First-principles data

Crystal & Space group & System & Theory & Remark & Largest spin moment on one atom [μB] & measured \\
\hline
monoclinic Rb2P2MnS6 & P21/c, monoclinic & (010) slab, 18.3 Å thick film & DFT (r2SCAN) & - & 4.507 & - \\
GdCu4In & F-43m & neutral Cu-on-In antisite, 24-atom cell & hybrid DFT (HSE06) & doubtful & 6.910 & - \\
hexagonal La3MnGaSe7 & P63, hexagonal & - & SOGGA & not the ground state & 4.210 & - \\
Fe2Pt & - & film, in (001) orientation,, t ≈ 11 Å, outermost Fe atoms replaced with Cu & DFT (LDA) & - & 2.805 & - \\
monoclinic GdBiSO2 & Cm, monoclinic & - & DFT-PBEsol & - & 6.770 & - \\
pyrite-type FeF2 & - & - & LMBJ & - & 3.814 & FeF2 (rutile, P42/mnm): ordered moment = 3.93 μB (single crystal, for Fe, high-energy nonresonant magnetic x-ray diffraction) \\
Ruddlesden–Popper Ca3Mn2O7 & Cmc21, orthorhombic & - & OFR2 & not the ground state & 2.637 & - \\
tetragonal Ba3In2O5Se & P4/mmm, tetragonal & Bi_Se center, 1-in-4 replacement & B3PW91 & doubtful: differences from other cells or methods may come from unequal k-meshes, smearings or other settings & 0.356 & - \\
monoclinic Al2V2O7 & C2/c, monoclinic & - & DFT-PBEsol & - & 0.775 & - \\
monoclinic CsNiC3N3S3 & P21/c, monoclinic & - & BEEF-vdW & - & 1.473 & - \\
orthorhombic Ni3V2O8 & Cmce, orthorhombic & - & BLYP & - & 1.520 & ordered moment = 2.28 μB (single crystal, for Ni, 0.1 K, single-crystal neutron diffraction) \\
monoclinic TiCl3 & C2/c, monoclinic & - & r2SCAN+D3(BJ) & - & 0.826 & - \\
KNaRu2O6 & C2/c & - & DFT-PBEsol & not the ground state & 0.452 & - \\
monoclinic VSn2S5Se & Cm, monoclinic & - & MGGAC & - & 1.266 & - \\
cubic Ni4SnSiO8 & F-43m, cubic & - & PBEsol+U & - & 1.732 & - \\
MgV2Cl6 & C2/m & sheet, 1 layer & HSE12 & not the ground state & 2.654 & - \\
trigonal BaScIrO6 & P312, trigonal & (11-20) slab, 5.3 Å thick film & DFT-PBEsol & - & 0.000 & - \\
dolomite-type CaCoC2O6 & - & - & MVS & - & 2.751 & - \\
tetragonal RbKMn2F6 & I-42m, tetragonal & - & PBEsol+U & not the ground state & 4.660 & - \\
cubic NbRhSb & F-43m, cubic & (110) slab, 4.3 Å thick film & DFT (r2SCAN) & doubtful & 0.617 & - \\
6H-BaRuO3 & - & Mn_Ru center (site 2 of 2), 1-in-6 replacement & r2SCAN+rVV10 & - & 2.543 & - \\
orthorhombic Li5CrCl8 & Cmmm, orthorhombic & - & MS1 & - & 2.905 & - \\
tetragonal Cd4MnS4Se & I-4, tetragonal & (100) slab, 4.6 Å thick film & DFT-PBEsol & - & 3.990 & - \\
monoclinic In3AlSe6 & Cm, monoclinic & Hg_In center (4-fold site), 1-in-12 replacement & rVV10 & - & 0.086 & - \\